When TiMnRhGe (titanium manganese rhodium germanide) (F-43m, No. 216) is calculated with DFT-PBEsol, the formation enthalpy is -0.6 eV/atom.

When tellurium dioxide (P212121, No. 19) is calculated with DFT (r2SCAN) (remark: doubtful: two programs disagree under PBEsol), the lattice constant b is 4.871 Å. Measurements on it find b = 4.881 Å (single crystal, 296 K, single-crystal X-ray diffraction, on the paper's own axes).

We ran WC on trinickel boride (R-3c, No. 167) (at the lattice parameters of Ni3C) and found that its theoretical bandgap is 0.0 eV. Experiment gives unstrained Ni3B (Pnma) a band gap of 0 eV (a metal, no gap).

We ran DFT (r2SCAN) on RbInC2O6 (R-3, No. 148) (remark: without LO-TO splitting) and found that its highest optical phonon frequency at Γ is 1414 1/cm.

We ran DFT-PBEsol on GdAuF6 (gadolinium gold fluoride) (R-3, No. 148) and found that its nearest-neighbor distance averaged over all atoms is 2.119 Å.

We ran GFN1-xTB (tight binding) on 3R-MoSe2 (R3m) (-0.75% uniaxial strain along [11-20]) and found that its volume per atom is 20 A^3/atom.

We ran HSE06+D3(BJ) on 1T-niobium diselenide (P-3m1, No. 164) (under an applied pressure of 2 GPa) and found that its lowest ω_opt(Γ) (< 0 if imaginary) is 164.5 1/cm.

When SnO2 (I4/m) (on the lattice of PbO2) is calculated with DFT-PBEsol, the theoretical lowest direct band-gap energy E_dir is 1.079 eV. Experimentally, unstrained SnO2 (rutile, P42/mnm) has a band gap of 3.7 eV.

When YCu4Zn2 intermetallic (I4/mmm, No. 139) (+2.25% biaxial (001) strain at constant perpendicular cell length) is calculated with SevenNet-0 (machine-learned potential) (remark: without LO-TO splitting), the highest optical phonon frequency at Γ is 236 1/cm.

We ran hybrid DFT (HSE06) on TaNbAsP (Pmm2, No. 25) (under biaxial strain of -2% in the (001) plane) and found that its density of states within about 0.2 eV of the Fermi energy is 0.100 states/eV per atom, its elastic strain energy is 16.39 meV/atom and its mean in-plane normal stress in the tension-positive convention is -7.926 GPa.

When TaCo2Al (Fm-3m) (-1.5% uniaxial strain along [110]) is calculated with DFT (r2SCAN) (remark: without LO-TO splitting), the highest optical phonon frequency at Γ is 340 1/cm.

When SrCa2As2 (P-3m1) (+2.4% biaxial strain in the (0001) plane, other dimensions held) is calculated with DFT (r2SCAN), the static dielectric constant is 14.